Computed values

According to transition-state theory on optB88-vdW//r2SCAN+rVV10, the reaction O-H* + Hf(MeCp)2Me(OMe) → O-Hf(MeCp)2Me* + MeOH (Hf(MeCp)2Me(OMe) = methoxo(methyl)bis(methylcyclopentadienyl)hafnium) on OH-terminated amorphous HfO2 (6.7 OH nm⁻²) (1.19 nm² cell, gas at 10 Pa) (remark: r2SCAN+rVV10 missed its lab check on sticking probabilities; a lower path may exist; one patch of a glass that a learned potential made) has an Arrhenius activation energy at 250 °C, relative to the adsorbed state of 0.97 eV, a log10 of the forward rate constant from the adsorbed state (s⁻¹) at 250 °C of 2.1, a log10(k_rev/s⁻¹) at 250 °C of 10.4 and a lg of the reactive collision probability at the surface at 250 °C of -2.1.
At the r2SCAN+rVV10//rev-vdW-DF2 level, the reaction RhH(PF3)4(g) + 9/2 O3(g) → Rh(s) + 4 POF3(g) + 9/2 O2(g) + 1/2 H2O(g) (remark: this method missed its lab check, putting depositions too far uphill) shows a reaction energy (electronic) of -19.09 eV, a reaction Gibbs energy at 200 °C with all gaseous species at partial pressures of 1 bar of -21.22 eV, a reaction Gibbs energy at 300 °C with all gaseous species at partial pressures of 1 bar of -21.68 eV and a reaction Gibbs energy at 400 °C with all gaseous species at partial pressures of 1 bar of -22.12 eV.
According to PBE0-D3(BJ)/SMD//B3LYP-D4, the aqueous In(OH)2(H2O)-NH2 + HCl reaction (In–N cleavage, InN cluster model) (3 further explicit waters, etchant at 1 mol/L, its parts already together, a path on which the metal first binds the new group) (remark: this method missed its lab check; includes the metal's uptake of water; the metal may hold too few waters) has a G(reactant complex) − G(separated reactants) at 25 °C of -45.0 kJ/mol, a ΔG_TS1 relative to the sum of the isolated reactants (In–Cl bond making, T = 25 °C) of -33.1 kJ/mol, a ΔG of the intermediate vs. separated reactants (bond intact, new ligand other than H2O on the metal, 25 °C) of -69.2 kJ/mol, a Gibbs free energy change ΔG on going from the separated reactants to the second TS (In–N scission) at 25 °C of -25.3 kJ/mol and a Gibbs free energy of the product complex relative to the separated reactants at 25 °C of -55.8 kJ/mol.
At the DD-PBE0 on HSE06 geometries level, a Mg–vacancy defect pair (Mg_In–V_In) in bixbyite indium oxide (Ia-3) (charge -1, spin 1/2, on the In site with 6 O at a mean 2.18 Å and the In site with 6 O at a mean 2.19 Å, about C1 symmetry) shows a total indium spin population of 0.00 electrons, a total magnesium spin population of 0.00 electrons and a total oxygen spin population of 1.00 electrons.
According to r2SCAN+rVV10, an SnS-type monolayer of GeSe (at +1% biaxial strain, uniform polarization reversal at fixed lattice, s is the path length over all atoms) (remark: not checked against measurements) has an energy at reaction coordinate s = 0.19 Å with respect to the initial structure of 62.5 meV per 4-atom cell, an energy at reaction coordinate s = 0.42 Å with respect to the initial structure of 296.6 meV per 4-atom cell, an energy at reaction coordinate s = 0.64 Å with respect to the initial structure of 414.5 meV per 4-atom cell, an energy at reaction coordinate s = 0.94 Å with respect to the initial structure of 271.4 meV per 4-atom cell and an energy at reaction coordinate s = 1.18 Å with respect to the initial structure of 220.3 meV per 4-atom cell.
At the scalar-relativistic PBE0 level, an isolated pair of neutral Rb and I atoms (lowest electronic state found, head-on collision, by centre-of-mass energy) (remark: not checked against measurements) shows a minimum interatomic separation R_min in a collision at 1 eV of 2.259 Å, a minimum interatomic separation R_min in a collision at 3 eV of 2.151 Å, a minimum interatomic separation R_min in a collision at 10 eV of 1.922 Å, a minimum interatomic separation R_min in a collision at 30 eV of 1.612 Å, a minimum interatomic separation R_min in a collision at 100 eV of 1.258 Å and a minimum interatomic separation R_min in a collision at 300 eV of 0.959 Å.
According to HSE06 on r2SCAN+rVV10 geometries, SrHfO3 (Pnma) has a calculated Eg of 5.9 eV. In the lab, SrHfO3 (Pnma) shows a band gap of 6.1 eV (film, spectroscopic ellipsometry).
At the RPBE on rescaled r2SCAN geometries level, an isolated 0.21 nm thick (0001) slab of hexagonal VSi2 (vanadium disilicide) (P6222) (1 atomic layer, 300 K, current along [10-10]) (remark: not checked against measurements) shows a ballistic conductance per unit width at E − EF = -0.2 eV of 4.78 G₀/nm, a ballistic conductance per unit width at E − EF = -0.1 eV of 3.76 G₀/nm, a ballistic conductance per unit width at E − EF = +0.1 eV of 3.17 G₀/nm and a ballistic conductance per unit width at E − EF = +0.2 eV of 3.30 G₀/nm.
According to r2SCAN+rVV10, wurtzite GaN with Zn on 12.5% of the cation sites and compensating vacancies on 4.17% of the N sites (stress-free, one quasi-random Ga42Zn6N46 cell) (remark: not checked against measurements) has an a-axis lattice parameter of 3.196 Å and a cell length c of 5.203 Å.
At the r2SCAN ΔSCF level, a Ga atom (with a share of the trapped electrons; neighbours O at 1.86, 1.88 and 1.97 Å; nearest metal In at 2.59 Å; 2.98 Å from the defect) at an O vacancy holding one H (charge -1; as H on metal; the missing O was bonded to 2 In and 1 Ga; nearest metals In at 2.0 Å, In at 2.3 Å, Ga at 2.4 Å, Ga at 3.0 Å and Zn at 3.5 Å) in amorphous In-Ga-Zn oxide (In:Ga:Zn = 3:1:2) (remark: not checked against measurements; a learned potential made the glass; metals trap two of the electrons, and in HSE06 such forms are almost never as stable as charge +1; without the cell's charged background, about 0.2 eV higher per unit of positive charge) shows a Ga 2p chemical shift in binding energy, referenced to the average of all Ga sites in the defect-free film of -0.35 eV.
At the HSE06 level, a Ge–Cr defect pair (Ge_Si–Cr_i) in diamond cubic silicon (charge +1, spin 5/2, about C2v symmetry, nucleus: Cr with 9 Si at 2.47 to 2.76 Å and 1 Ge at 2.78 Å, part of the defect and with the most spin) shows a Voronoi atomic spin population ρ of 3.982 electrons, a s-projected spin magnetization within the atom's PAW sphere of 0.033 electrons, a p-projected spin magnetization within the atom's PAW sphere of 0.038 electrons and a d-orbital spin population in the atom's PAW sphere of 3.732 electrons.
According to scalar-relativistic r2SCAN, the isolated neutral Na–Hf diatomic system (lowest electronic state found, the interaction energy over the bare nuclei's repulsion) (remark: not checked against measurements; lacks spin-orbit coupling, which matters here) has a screening function φ(0.9 Å) of 0.0109, a screening function φ(1 Å) of 0.00804, a screening function φ(1.1 Å) of 0.00594, a screening function φ(1.2 Å) of 0.00437, a screening function φ(1.3 Å) of 0.00320 and a screening function φ(1.4 Å) of 0.00233.
According to rev-vdW-DF2//r2SCAN+rVV10, the reaction 1/2 F2(g) → F(surface) on Ir(111) + 23.6 F/nm² (adsorbed on the bare surface) (0.76 nm² cell) (remark: r2SCAN+rVV10 missed its lab check; a rebuilt layer, which a real surface needn't reach) has an avg. reaction energy, zero to current coverage of -2.09 eV and an interval-averaged reaction energy (coverage from 15.7/nm² to the current coverage) of -1.47 eV.
According to optB88-vdW//rev-vdW-DF2, the reaction MoCl4* + SiCl3* → MoCl3* + SiCl4* on Si-terminated hexagonal MoSi2(10-11) (remark: this method puts whole depositions too far uphill; the surface itself rearranges) has a reaction energy relative to isolated adsorbed species, without coadsorbate interactions of -0.31 eV.
At the PBEsol on r2SCAN+rVV10 geometries level, Sr substituting for Hf at the 180° domain wall on (100) in ferroelectric orthorhombic (Pca2_1) HfO2 (with the tetragonal pattern kept and the polar layers in register, charge -2, defect at (0, 0, 0) of the non-polar parent's cell, one defect per 51 Å² of wall) (remark: not checked against measurements; uncorrected for its images' field, which can attract the wall) shows a defect energy offset between the two domains, magnitude of 0.009 eV.
According to DD-PBE0 on HSE06 geometries, a substitutional Cr impurity at the Si site in low quartz (silica) (charge -1, spin 3/2, about C2 symmetry, nucleus: O with 2 Si at 1.61 to 1.63 Å, 4.4 Å from the atom with the most spin, mean of 2 alike) has an isotropic hyperfine interaction with the oxygen-17 nucleus of -0.45 MHz, a ¹⁷O dipolar hyperfine coupling T (A∥ = a_iso + 2T) of -0.19 MHz, a quadrupolar coupling constant χ of oxygen-17 of -5.08 MHz and a Voronoi atomic spin population ρ of 0.001 electrons.
At the RPBE//rev-vdW-DF2 level, B adlayer on the Ni(111) surface (0.85 nm² cell) (remark: not checked against measurements; the surface itself rearranges) shows a ΔEf per adsorbate at 7.1 nm^-2 vs. BH3(g) and H2(g), mean of -1.13 eV.
At the B2GP-PLYP-D3(BJ)//ωB97X-D3(BJ) level, the gas-phase dissociative ionization e⁻ + Ru(CO)3(NMe3) → Ru(CO)3⁺ + NMe3 + 2 e⁻ (remark: not checked against measurements) shows a thermochemical threshold at 0 K of 9.61 eV.
At the ωB97M-V/SMD//B3LYP-D4 level, the aqueous cleavage of the Ge-Si bond of GeH(SiH3)2-SiH3 (a cluster model of SiGe) by water (3 further explicit waters, in pure water, direct path with no adduct) (remark: this method missed its lab check) shows a G(reactant complex) − G(separated reactants) at 25 °C of 21.2 kJ/mol, a Gibbs energy of activation Δ‡G with respect to the separate reactants (Ge-O forms as Ge-Si breaks, transfer of 4 H, T = 25 °C) of 200.9 kJ/mol and a Gibbs free energy of the product complex relative to the separated reactants at 25 °C of 33.3 kJ/mol.
At the r2SCAN+rVV10 level, Ge-doped layered hexagonal GaN with charge-compensating cation vacancies (Ge on 18.8%, vacancies on 6.25% of cation sites), layers held flat (stress-free, one quasi-random Ga36Ge9N48 cell) shows a volume per cation site of 21.88 Å^3 and a c/a ratio of 1.432.
At the r2SCAN level, the Σ7 (21-30)[0001] symmetric tilt grain boundary in hcp Ru shows a nearest-neighbor Ru-Ru distance (shortest) of 2.38 Å.
At the HSE06-D3//r2SCAN+rVV10 level, adsorbed WF6 on clean GaAs(110) (coverage 0.74 per nm², intact) (remark: the same calculation in r2SCAN+rVV10 missed its lab check) shows an electronic adsorption energy ΔE_ads, exothermic negative of -0.61 eV.
According to HSE06, a substitutional P impurity at the N site in beta-silicon nitride (P63/m) (on the N site with 3 Si neighbours at a mean 1.74 Å, net spin 1 μB at charge -1 and 0 μB at charge -2, in a metastable form at charge -1) (remark: one charge is never the lowest (negative U); such values missed their lab check) has a photoluminescence linewidth at 0 K for recombination of a conduction-band electron with the defect in charge state -1 of 0.58 eV and an emission bandwidth at 0 K for hole capture by a center of charge -2 of 0.52 eV.
At the B3LYP-D4/C-PCM with no outer waters level, Cu(CH2N5)(H2O)5⁺ (aq) (octahedral, doublet, ligand bound by 1 ring N; ligand, in any protonation state: 5-aminotetrazolate) shows a bond distance from Cu to the endocyclic N atom of the ligand of 1.963 Å, a shortest Cu–OH2 bond length of 2.018 Å and a longest Cu–OH2 bond length of 2.377 Å.